Calculated properties

Crystal & Symmetry & experimental value & Method & Mean atomic volume [Å³ per atom] \\
\hline
HfMn & Pm-3m, cubic & - & DFT (r2SCAN) & 18 \\
Ca2Hf5O12 & P-1 & - & DFT (r2SCAN) & 12 \\
Y4AuTe3 & Cmmm, orthorhombic & - & r2SCAN+rVV10 & 28 \\
MgWN2 & R3m, rhombohedral & - & DFT (r2SCAN) & 10 \\
Ni2Al2Si & P-3m1, trigonal & - & DFT (r2SCAN) & 13 \\
Y2Cu5Bi & P-6m2, hexagonal & - & DFT (r2SCAN) & 20 \\
ZrNbSi2 & P4/mbm, tetragonal & - & DFT (r2SCAN) & 17 \\
K3OsNb2O9 & P4/mmm, tetragonal & - & DFT (r2SCAN) & 12 \\
La2MoO6 & Ccce, orthorhombic & La2MoO6 (I-42m): volume 14.85 Å³/atom (diffraction) & DFT (r2SCAN) & 15 \\
Ta2MnFe3 & R-3m & - & DFT (r2SCAN) & 13 \\
V3Mn2Fe & Cmmm, orthorhombic & - & DFT (r2SCAN) & 13 \\
Ti3Mn3FePd9 & P-3m1, trigonal & - & DFT (r2SCAN) & 15 \\
LaScN2 & P4/nmm, tetragonal & - & DFT (r2SCAN) & 16 \\
Sr2SnWO6 & R-3 & - & r2SCAN+rVV10 & 14 \\
CuMoO3 & P2_1/m, monoclinic & - & DFT (r2SCAN) & 13 \\
Cu5MnGa6O13 & P-6m2, hexagonal & - & r2SCAN+U & 11 \\
CoTa2O7 & P-1, triclinic & - & r2SCAN+U+rVV10 & 11 \\
Al3NTe3 & Imm2, orthorhombic & - & r2SCAN+rVV10 & 25 \\
ScAg3GaBi3 & P3m1, trigonal & - & r2SCAN+rVV10 & 24 \\
YNb3C3 & C2/m, monoclinic & - & DFT (r2SCAN) & 14 \\
Ta2Ru3 & P2/m, monoclinic & - & DFT (r2SCAN) & 15 \\
Mg2Sc2O5 & Pbam, orthorhombic & - & DFT (r2SCAN) & 11 \\
BiRuO4 & P21 & - & DFT (r2SCAN) & 13 \\
ordered Sc0.5Ga0.5N & P3m1, trigonal & - & DFT (r2SCAN) & 11 \\
TiWS4 & P2, monoclinic & - & r2SCAN+rVV10 & 20 \\
TiW3 & Fm-3m & - & DFT (r2SCAN) & 16 \\
ZrNbO4 & P-42_1m, tetragonal & - & DFT (r2SCAN) & 12 \\
Zn2In2NbN5 & C2, monoclinic & - & DFT (r2SCAN) & 14 \\
Li3CuMn8O16 & Pmm2 & - & r2SCAN+U & 10 \\
CoPd2ZrO6 & P-1, triclinic & - & r2SCAN+U & 11 \\
FeAlRh2O6 & P-6m2 & - & r2SCAN+U & 10 \\
CuSn3As5 & P6_3/mmc, hexagonal & - & r2SCAN+rVV10 & 25 \\